First-principles data

Calculations on C22H46N6S2 in P-1 with r2SCAN+rVV10 yield an energy above the ground-state hull of 94 meV per atom, a cohesive energy of 4.26 eV/atom and a ρ of 1.25 g/cm^3.
Calculations on Ti8AlSb2 in C2/m with DFT (r2SCAN) yield an orbital-resolved DOS at EF for Ti 3d (eV⁻¹ per Ti atom) of 0.63, an orbital-resolved DOS at EF for Al 3p (eV⁻¹ per Al atom) of 0.11, an orbital-resolved DOS at EF for Sb 5s (eV⁻¹ per Sb atom) of 0.011 and an orbital-resolved DOS at EF for Sb 5p (eV⁻¹ per Sb atom) of 0.10.
Calculations on Mg2Fe12P7 in Pm with DFT (r2SCAN) yield a product of resistivity and electron mean free path along the least favourable axis of 67.9 ×10⁻¹⁶ Ω m² and a spin polarization P of the electric current of -22 %.
With DFT (r2SCAN), we obtain for RhInGa in P-62m an average net Bader charge per Rh atom of -0.95 e, an average net Bader charge per In atom of 0.59 e and an average net Bader charge per Ga atom of 0.36 e.
With DFT (r2SCAN), we obtain for Cs2PdF6 in Fm-3m an incompressibility of 18 GPa.
With DFT (r2SCAN), we obtain for LaZn3In in Cmme an unsigned quadrupole coupling constant (QCC) of In of 197 MHz and a highest nuclear quadrupole resonance frequency of indium of 32.5 MHz.
Calculations on Na6SeO6 in R-3 with DFT (r2SCAN) yield an energy above the ground-state hull of 40 meV per atom, a cohesive energy of 3.42 eV/atom and a ρ of 3.24 g/cm^3.
Calculations on Hf4Ti2C3P3 in C2/c with DFT (r2SCAN) yield an occupied P 3p band center relative to the Fermi level of -3.35 eV.
With r2SCAN+rVV10, we obtain for KTlBr4 in Pnna an average net Bader charge per K atom of 0.86 e, an average net Bader charge per Tl atom of 1.09 e and an average net Bader charge per Br atom of -0.49 e.
With DFT (r2SCAN), we obtain for YMgPt4Al2 in R-3m a first-neighbor distance r(Mg–Pt) of 2.54 Å, a first-neighbor distance r(Pt–Al) of 2.56 Å and a first-neighbor distance r(Y–Pt) of 3.01 Å.
Experimentally, BaV13O18 (R-3) has a volume of 10.09 Å³/atom (diffraction). With r2SCAN+U, we obtain for BaV13O18 in P-1 a volume of 10.8 A^3/atom.
With DFT (r2SCAN), we obtain for MnB4 in Pnnm an electron occupation of the 3d subshell per manganese atom of 5.9, an occupied Mn 3d band center relative to the Fermi level of -3.14 eV, an electron occupation of the 2p subshell per boron atom of 2.4 and an occupied B 2p band center relative to the Fermi level of -6.20 eV.
Experiment gives BaTi2O5 (C2) a band gap of 3.4 eV (single crystal, optical absorption edge). With GW (G0W0 from r2SCAN), we obtain for BaTi2O5 in Pnma a theoretical direct gap Eg^dir of 5.22 eV, a renormalisation factor Z at the valence-band maximum of 0.75, a quasiparticle renormalization factor Z at the CBM of 0.75, a theoretical band gap including spin-orbit coupling of 5.02 eV and a theoretical minimum direct band gap with spin-orbit coupling of 5.21 eV.
With DFT (r2SCAN), we obtain for TbRh3B in Pm-3m an E_f of -0.85 eV/atom.
Calculations on Fe5ZnGa2 in I4/mmm with DFT (r2SCAN) yield a reflectivity (450 nm) of 53 %, a reflectivity (550 nm) of 57 %, a reflectivity (633 nm) of 59 % and a reflectivity (650 nm) of 59 %.
Calculations on RuPO4 in Cmcm with DFT (r2SCAN) yield a band gap pressure coefficient of -3.1 meV/GPa, a theoretical dE_g/d ln V of 0.38 eV, a theoretical dE_g^dir/d ln V of -0.62 eV, a d ln M/d ln V of 0.29 and a bulk modulus of 124 GPa.